PET-MAD-S 1.6 (machine-learned potential) gives NbTiSi₂ [Immm, #71] (remark: without LO-TO splitting) a highest optical phonon frequency at Γ of 375 cm⁻¹. GGA-PBEsol predicts that ilmenite NaBiO3 [R-3] (remark: doubtful) has an orientationally averaged effective hole mass (harmonic average) of 4.499 m₀. GGA-PBEsol gives SnSrN₂ [P4/nmm, #129] (under 20 GPa) an average volume per atom of 14.3 Å^3/atom. DFT-LDA predicts that TaBiO₄ [I4₁/amd, #141] (under uniaxial strain of -1% in the [001] direction) has a computed smallest direct gap of 3.270 eV. In the lab, unstrained TaBiO4 (P-1) shows a band gap of 2.77 eV (powder, UV-visible diffuse reflectance). PET-OMat-S+D3(BJ) (machine-learned potential) predicts that AgAl5S8 [F-43m] has an E_f of -1.08 eV/atom. PBE+D3 predicts that Zn₃P₂ [Pn3̄m, #224] has an E_f of 0.00 eV/atom. In the lab, Zn3P2 (P42/nmc) shows a formation enthalpy of -165.3 kJ/mol (298 K). PET-OMat-S (machine-learned potential) predicts that Al₂Ca [I4/mmm, #139] (remark: without LO-TO splitting) has a highest optical phonon frequency at Γ of 272 cm⁻¹. HSE predicts that a nanosheet of In₂SSeTe has a computed bandgap energy of 0.00 eV. rSCAN predicts that PdK₂C₂ [P3̄m1, #164] (constrained to the Rb₂PdC₂ lattice) (remark: doubtful) has an orientationally averaged effective hole mass (harmonic average) of 0.739 m₀. AM05 predicts that W₃Zr₂N₅ [I4/mmm, #139] (remark: doubtful: it includes the strain energy of another functional's geometry) has an E_f of -0.84 eV/atom. GGA-PBE predicts that VFe2Al [Fm-3m] has a GH of 138.2 GPa, an E_Hill of 342.6 GPa, a C11 of 408.8 GPa, a C12 of 124.5 GPa, a C44 of 135.6 GPa and a Poisson's ratio from the Hill-averaged bulk and shear moduli of 0.240. DFT-LDA gives ScSbO₄ [Cmmm, #65] an electron effective mass of 0.32 m₀. GGA-PBE gives ordered Sc₀.₆₂₅In₀.₃₇₅N [Pmm2, #25] (under uniaxial strain of +0.8% in the [010] direction) an electron effective mass of 0.34 m₀. GGA-PBEsol predicts that Sr2TiSnO6 [Fm-3m] (-1% biaxial strain in the (001) plane) (remark: doubtful) has an orientationally averaged effective hole mass (harmonic average) of 1.064 m₀. PET-MAD-S 1.6 (machine-learned potential) predicts that In₅Y₂N₇ [R3̄m, #166] has an average volume per atom of 13.1 Å^3/atom. HSE06@PBE predicts that HfSiO₄ [R3̄m, #166] (under biaxial strain of -1.5% in the (0001) plane) has a computed bandgap energy of 6.29 eV. In experiments on unstrained HfSiO4 (amorphous), the band gap is 6.0 eV. GGA-PBE gives GeZrS3O [Amm2] an electronic DOS in a window of about ±0.2 eV centered on the Fermi energy of 0.237 states/eV per atom. MACE-MPA-0 (machine-learned potential) predicts that Al₂NiW [Fm3̄m, #225] has a compression modulus of 185 GPa. PET-OMat-S (machine-learned potential) predicts that PdPtCo₂ [Cmmm, #65] (under uniaxial strain of -2% in the [001] direction) has an average volume per atom of 13.2 Å^3/atom. SevenNet-l3i5 (machine-learned potential) gives BiNbLi₂O₆ [R3, #146] an average volume per atom of 12.4 Å^3/atom. PBE+U gives Mn₇Na₅O₁₆ [P2/m, #10] an average volume per atom of 11.7 Å^3/atom. DFT-LDA gives MnHgSeTe [R3̄m, #166] a magnetization M of 0.58 μB per atom. mBJ predicts that ordered AlSe₀.₅S₀.₅ [Pmn2₁, #31] has an orientationally averaged effective hole mass (harmonic average) of 1.692 m₀. GGA-PBE predicts that Mg₆As₃Bi [R3̄m, #166] (under biaxial strain of -1.5% in the (0001) plane) has a computed bandgap energy of 0.00 eV. GGA-PBE predicts that CoPd₂PtSi₄ [Pm, #6] has a mean Co-site bond distance (CN = 10) of 2.567 Å. GGA-PBE predicts that CoCuSn8 [C222] has an electronic DOS in a window of about ±0.2 eV centered on the Fermi energy of 0.399 states/eV per atom. PET-OMat-S (machine-learned potential) gives δ-MoN [P63mc] (+2% biaxial strain in the (0001) plane, other dimensions held) an E_strain of 15.96 meV/atom and an average in-plane normal stress (+ tensile, − compressive) of 11.97 GPa. PBE+D3(BJ) predicts that In₂Bi₂Se₃Te₃ [Cm, #8] has an average volume per atom of 30.1 Å^3/atom. r²SCAN gives FeInK₂F₆ [Fm3̄m, #225] a magnetization M of 0.00 μB per atom. MACE-MPA-0 (machine-learned potential) gives AgW [Pm3̄m, #221] (remark: without LO-TO splitting) a highest optical phonon frequency at Γ of 150 cm⁻¹. GGA-PBEsol predicts that Zn₂GeSiN₄ [Pc, #7] (under uniaxial strain of +2.4% in the [001] direction) has a lattice constant a of 5.091 Å, a cell parameter along the b axis of 6.280 Å, a length of lattice vector c of 5.466 Å, a D_calc of 5.463 g/cm3, an average nearest-neighbor distance ⟨dNN⟩ of 1.850 Å and a shortest bond length from Si to its first coordination sphere of 1.756 Å. PBE+D3(BJ) predicts that ordered In₂S₁.₅Te₁.₅ [P2/m, #10] has a softest optical mode frequency at q = 0 (negative if unstable) of -82.66 cm⁻¹.